Computed values

GeIn2Te4 [R-3m] was studied in r2SCAN+rVV10, where its volume equals 30.1 A^3/atom.
KInSe2 [P-3m1] was studied in vdW-DF3-opt1, where its volume equals 26.6 A^3/atom. Measurements on KInSe2 (C2/c) find a volume of 31.17 Å³/atom (diffraction).
Ni5Sn [Cmmm] was studied in SevenNet-l3i5 (machine-learned potential), where its volume equals 12.2 A^3/atom.
ordered AlP0.6As0.4 [Imm2] was studied in PET-OMAD-S (machine-learned potential), where its volume equals 21.4 A^3/atom.